Calculated properties

Calculations on Cu2N2C2SO [Pm, monoclinic] with rVV10 (remark: doubtful) yield a hole effective mass m_h* harmonically averaged over directions of 1.197 m0.
Calculations on PdNiB2 [Pmn21, orthorhombic] with r2SCAN yield a density of 8.430 g/cm³, an average nearest-neighbor distance ⟨d_NN⟩ of 1.971 angstrom, a unit cell dimension a of 3.023 angstrom, a b of 5.948 angstrom, a unit cell dimension c of 4.092 angstrom and an average nearest-neighbor distance at the 7-coordinate Pd site of 2.377 angstrom.
Calculations on Ni4ZnSb [C2/m, monoclinic] with HSE06 (remark: without LO-TO splitting) yield a maximum zone-center phonon frequency (no LO-TO splitting) of 253 1/cm.
With PBEsol, we obtain for Al3P2As [I-4m2, tetragonal] ((110) plane strained biaxially by +0.5%) a frequency of the lowest Γ-point optical mode (negative values denote imaginary frequencies) of 101.8 1/cm, a lattice thermal conductivity (κ_xx + κ_yy + κ_zz)/3 at 300 K of 41.40 W/m-K, an in-plane (⊥ c) lattice thermal conductivity at 300 K of 46.91 W/m-K and an orientation-averaged phonon thermal conductivity at 300 K for isotopically pure material of 41.40 W/m-K.
With LAK, we obtain for La3Y3Al2C2 [Fmmm, orthorhombic] (remark: doubtful: it includes the strain energy of another functional's geometry) a formation enthalpy of -0.38 eV/atom.
With HSE12, we obtain for Cd3ZnS2Te2 [R3m] a computed minimum direct energy gap of 1.239 eV.
With rev-vdW-DF2, we obtain for La4N2Te3 [C2/c, monoclinic] (remark: doubtful) a hole effective mass m_h* harmonically averaged over directions of 0.898 m0.
With PET-MAD-S 1.6 (machine-learned potential), we obtain for Y6C3Se2S [C2/m, monoclinic] ((001) plane strained biaxially by +1.5%) a frequency of the lowest Γ-point optical mode (negative values denote imaginary frequencies) of 117.6 1/cm.
Calculations on MgInGa4S8 [F-43m, cubic] (-3% uniaxial deformation along [111]) with PBEsol+D3(BJ) yield a DOS near E_F (about ±0.4 eV) of 0.179 states/eV per atom.
With HSE06, we obtain for Rb2CdF2I2 [I4/mmm] a computed minimum direct energy gap of 3.795 eV, a hole effective mass m_h* harmonically averaged over directions of 1.604 m0, a Hill shear modulus of 7.30 GPa, an aggregate Young's modulus Y (VRH) of 18.27 GPa, a c11 of 35.03 GPa and a c12 of 23.80 GPa.
With PBEsol, we obtain for delafossite CuGaO2 [R-3m] (+0.8% uniaxial strain along [0001]) a cell volume per atom of 11.0 Å^3/atom. Experiment gives unstrained CuGaO2 (R-3m) a volume of 11.32 Å³/atom (diffraction).
With MACE-MPA-0 (machine-learned potential), we obtain for ScAgZnAl [F-43m, cubic] ((001) plane strained biaxially by +1%) an E(ε) − E(0) of 0.654 meV per atom and an average in-plane stress (tensile positive) of 0.629 GPa.
Calculations on Zr2CAs [R3m, rhombohedral] with HSE06 yield a DOS near E_F (about ±0.2 eV) of 0.423 states/eV per atom and a mean carrier speed at the Fermi energy of 4.656 10⁵ m/s.
With LDA, we obtain for CdY3N [Pmmm, orthorhombic] a DOS near E_F (about ±0.2 eV) of 0.710 states/eV per atom.
Calculations on Mg3CdO4 [Imm2] with PBEsol yield a bulk modulus B_0 of 126 GPa.
With optB88-vdW, we obtain for MgHg2Zn3Se6 [P3m1, trigonal] a formation enthalpy of -0.59 eV/atom.
With PBEsol, we obtain for BaCe2Se3 [P-3m1] a density of 6.497 g/cm³, an average nearest-neighbor distance ⟨d_NN⟩ of 2.993 angstrom, a unit cell dimension a of 4.243 angstrom, a unit cell dimension c of 10.73 angstrom and an average nearest-neighbor distance at the 6-coordinate Ce site of 2.956 angstrom.
Calculations on PtNi5 [P-6m2, hexagonal] ((0001) plane strained biaxially by -0.75%) with HSE06 (remark: doubtful) yield an average in-plane stress (tensile positive) of 0.938 GPa.
Calculations on YScAlN3 [P3m1, trigonal] (+1% uniaxial deformation along [0001]) with PBEsol (remark: doubtful: the gap is so narrow that the bands may be inverted) yield a hole effective mass m_h* harmonically averaged over directions of 0.423 m0.
With PBEsol+DMFT, we obtain for HfTaNbMo3 [Cmm2, orthorhombic] (with the lattice vectors of TiTaNbMo3) a largest local d moment surviving at long times in the paramagnet of 0.096 Bohr magnetons, a highest instantaneous on-site magnetic moment of the d electrons of 1.754 Bohr magnetons and a QP mass enhancement of 1.058.
With PET-OMat-S+D3(BJ) (machine-learned potential), we obtain for LiMgSb [P63mc, hexagonal] a frequency of the lowest Γ-point optical mode (negative values denote imaginary frequencies) of 60.76 1/cm.
Calculations on K2Na3H5 [C2/m, monoclinic] with PBEsol yield a hole effective mass m_h* harmonically averaged over directions of 2.022 m0, a Hill shear modulus of 14.01 GPa, an aggregate Young's modulus Y (VRH) of 33.60 GPa, a Voigt-Reuss-Hill Poisson ratio ν_VRH of 0.199 and a longitudinal sound velocity v_l (polycrystalline) of 5.014 km/s.
Calculations on BaRh2As2 [I4/mmm] (on the lattice of BaRh2P2) with HSE06 (remark: without LO-TO splitting) yield a maximum zone-center phonon frequency (no LO-TO splitting) of 294 1/cm.
Calculations on Hg6SSeTe4 [P3m1, trigonal] with PBEsol yield a frequency of the lowest Γ-point optical mode (negative values denote imaginary frequencies) of 14.89 1/cm.